Simulation summary

DFT (PBEsol) run on CoPt (space group No. 187), on the lattice of CoCu finished: computed band gap Eg = 0.00 eV; vs experiment: unstrained CoPt (phase not stated): band gap 0 eV (metallic, no gap)
DFT-LDA run on Hg2CdTe3 (space group No. 5) finished: computed band gap Eg = 0.33 eV
DFT (r2SCAN) run on α-potassium bifluoride (space group No. 140), -0.75% uniaxial strain along [110] finished: computed band gap Eg = 7.95 eV
DFT-LDA run on Mo3ReS5Se3 (space group No. 156), +0.8% biaxial strain in the (0001) plane finished: computed band gap Eg = 0.00 eV
DFT-LDA run on RuFe2Ni (space group No. 123), at 5 GPa finished: computed band gap Eg = 0.00 eV
rev-vdW-DF2 run on SrPd2As2 (space group No. 139) finished: computed band gap Eg = 0.00 eV; vs experiment: band gap 0 eV (a metal, no gap)
GFN1-xTB (tight binding) run on NbSi4C5 (space group No. 119), +0.5% uniaxial strain along [001] finished: computed band gap Eg = 0.00 eV
HSE06@PBE run on SnSi2O6 (space group C2/c), +1% biaxial strain in the (100) plane finished: computed band gap Eg = 5.10 eV
DFT (r2SCAN) run on CdSnGa4O8 (space group No. 216) finished: computed band gap Eg = 0.82 eV
hybrid DFT (HSE06) run on skutterudite cobalt triantimonide finished: computed band gap Eg = 0.63 eV; vs experiment: band gap 0.23 eV (skutterudite)
DFT-LDA run on In3B5N8 (space group No. 25) finished: computed band gap Eg = 0.38 eV
PBE0 run on In3GaTeSe3 (space group No. 156), +2% uniaxial strain along [11-20], other dimensions held finished: computed band gap Eg = 1.48 eV
PBEsol+D3 run on water (space group No. 141) finished: computed band gap Eg = 5.47 eV; vs experiment: H2O (ice, P63/mmc): optical gap 7.4 eV (ultraviolet absorption edge)
GW (G0W0@PBEsol) run on titanium orthosilicate (space group No. 216) finished: computed band gap Eg = 7.08 eV
hybrid DFT (HSE06) run on Sn3Te2 (space group P21/m) finished: computed band gap Eg = 0.00 eV
DFT-LDA run on α-gallium oxide finished: computed band gap Eg = 2.66 eV; vs experiment: band gap 5.1 eV (α, corundum)